cubic LaAlO₃, -1% (001) biaxial strain; PET-MAD-S 1.6 (machine-learned potential); energy difference ΔE with respect to the unstrained lattice 2.624 meV atom⁻¹; mean in-plane stress σ_∥ (positive = tensile) -4.003 GPa
tetragonal RbSn₂PCl₆ (P4/mmm, tetragonal); PBE; N(E) within ~0.2 eV of E_F 1.536 states/eV per atom
trigonal MoRu (P3̄m1, trigonal); PBEsol; N(E) within ~0.2 eV of E_F 1.024 states/eV per atom
trigonal ordered HfTa₀.₅Nb₀.₅N₂ (P3m1, trigonal), P3m1 chemical order, 10% hetero-pairs; r2SCAN; theoretical band gap 0.0 eV
Sr2ScTaO6 (P4/mmm), +3.6% shear strain between [110] and [001]; PBE; average nearest-neighbor distance 2.142 Å; smallest first-neighbour distance of strontium 2.711 Å; largest Sr–ligand distance in the first coordination shell 3.135 Å
Co3Ag3Sn2 (Pmm2), +2% biaxial strain in the (100) plane; PBE; N(E) within ~0.2 eV of E_F 1.006 states/eV per atom; spin polarization near the Fermi level -66.69 %; energy difference ΔE with respect to the unstrained lattice 3.732 meV atom⁻¹; mean in-plane stress σ_∥ (positive = tensile) 1.805 GPa
trigonal WSSe (P3̄m1, trigonal), [11̄00] axis strained uniaxially by +1.2%; GFN1-xTB (tight binding); theoretical lowest direct band-gap energy E_dir 1.982 eV; vs experiment: WSSe (alloy, P63/mmc): optical gap 1.77 eV (1 layer, micro-photoluminescence peak)
monoclinic B₆N₅P (Cm, monoclinic), -1% (010) biaxial strain; MACE-MPA-0 (machine-learned potential); mean atomic volume 7 Å³/atom